## tetragonal ScMnPt2 (P4/mmm), point defect Mn_Sc⁰, 32-site supercell
r2SCAN+rVV10 results
electronic DOS in a window of about ±0.4 eV centered on the Fermi energy: 0.308 states/eV per atom
spin polarization near E_F: -56.64 %
total magnetization of the cell: 37.27 μB
largest local magnetic moment (spin contribution): 4.231 μB

## tetragonal CaPd12Sn3 (P4/mmm)
MACE-MPA-0 (machine-learned potential) results
formation energy: -0.51 eV atom⁻¹

## tetragonal Ca4Mg (I4/m), point defect V_Mg⁰, 25-site supercell, μ_Ca at the Ca-rich limit
SG4 results
remark: doubtful: it includes the strain energy of another functional's geometry
formation energy: 0.65 eV

## trigonal Co2AlSi2 (P-3m1), point defect Cd_Al, substitution level 1/9
DFT-r2SCAN results
lattice parameter a: 3.921 Å
lattice constant c: 4.584 Å
⟨d_NN⟩ (dopant site, 6-fold coordination): 2.462 Å
change in cell volume per atom: 1.435 %

## monoclinic Tl2RuCl2Br4(001) surface (C2/m), 11.7 Å thin film
DFT-PBEsol results
total magnetic moment per atom: 0.22 μB/atom

## scheelite-type BaWO4, point defect Ni_W, substitution level 1/8
r2SCAN+rVV10 results
calculated largest energy gap near the Fermi level: 2.553 eV
calculated occupied-unoccupied gap: 0.475 eV

## AgTaO3 (Pm-3m)
DFT-r2SCAN results
volume per atom: 12.4 Å3/atom
lab value: AgTaO3 (R3c): volume = 12.10 Å³/atom (diffraction)

## MgGeO3 ilmenite, point defect Co_Mg, x_Co = 12.5%
PBEsol+DMFT results
maximum PM-phase persistent d-shell moment: 2.876 μB
largest equal-time local magnetic moment of any d shell: 2.899 μB